First-principles data

## GaCsSb2 (space group P42/mnm)
r2SCAN+rVV10 results
bulk elastic modulus: 26 GPa

## Ni3Pt6InSn2Sb6 (space group Cmcm)
r2SCAN meta-GGA results
volumetric mass density: 10.86 g/cm³
energy relative to competing phases: 189 meV atom⁻¹
E_coh: 4.30 eV/atom
total DOS at the Fermi energy: 0.40 per eV per atom

## CdCu2Si3Se8 (space group I-4)
r2SCAN meta-GGA results
magnetic moment: 0.0 μB/atom

## LaNi7Pt24 (space group Pm-3m)
r2SCAN meta-GGA results
E_form: -0.1 eV/atom

## CuTaO3 (space group R-3), (0001) surface, slab: large
the study of adsorption in HSE06+D4 (starting from r2SCAN's structures) results
E_ads of CO (HSE06+D4): -1.10 eV

## Ta3O2 (space group Aem2)
r2SCAN+rVV10 results
magnetic moment: 0.0 μB/atom

## Zr5Ge3O (space group P63/mcm)
GGA-PBEsol results
bulk elastic modulus: 155 GPa

## Mn15O16 (space group I41/amd)
r2SCAN+U results
maximum atomic magnetic moment μ_max: 4.24 Bohr magnetons
spontaneous magnetization: 0.10 T
energy gain of the FM state over the most stable alternative spin configuration: -59 meV per magnetic atom

## lanthanum tantalate (space group I41/a)
r2SCAN meta-GGA results
volume: 14 A^3/atom
measured: LaTaO4 (Cmc21): volume = 13.72 Å³/atom (diffraction)

## HgCaO2 (space group R-3m), face: (0 0 1)
a learned potential, on slabs that it relaxed and DFT didn't results
weighted surface energy ⟨γ⟩ from the Wulff construction (slabs optimised with an ML potential, not with DFT): 0.54 J m⁻²
area fraction of the dominant facet family in the Wulff shape (MLIP-relaxed slabs, no DFT relaxation): 100 %
flatness of the equilibrium crystal shape from slabs relaxed with a machine-learning potential rather than DFT: 1
elongation of the Wulff polyhedron based on surface slabs relaxed by a machine-learned force field instead of DFT: 2.14
Wulff shape sphericity (MLIP-relaxed slabs, no DFT relaxation): 0.73
relative area of the {001} form in the equilibrium morphology (slabs optimised with a machine-learning force field, not by DFT): 0.00 %

## LiTi4S8 (space group F-43m)
GGA-PBEsol results
modulus of rigidity (G): 24 GPa
Young modulus: 63 GPa

## GaZn3Ir2Li2 (space group Pn-3m)
r2SCAN meta-GGA results
magnetic moment: 0.0 μB/atom

## Ti12Li6Na2B32I (space group R-3m)
r2SCAN meta-GGA results
volumetric mass density: 3.38 g/cm³
E_coh: 5.89 eV/atom
total DOS at the Fermi energy: 0.125 per eV per atom

## Ba35ZnO36 (space group P3m1)
r2SCAN0 results
high-frequency dielectric constant: 3.70
wavenumber of the lowest optical phonon at the Γ point: 46 cm⁻¹
highest phonon frequency at Γ with the non-analytical term correction: 516 cm⁻¹

## Co3Ni5O16 (space group R-3m)
r2SCAN meta-GGA results
remark: the magnetic order is undecided
magnetic moment: 0.1 μB/atom

## Al3SbTe6 (space group P-31c)
r2SCAN+rVV10 results
modulus of rigidity (G): 7 GPa
Young modulus: 18 GPa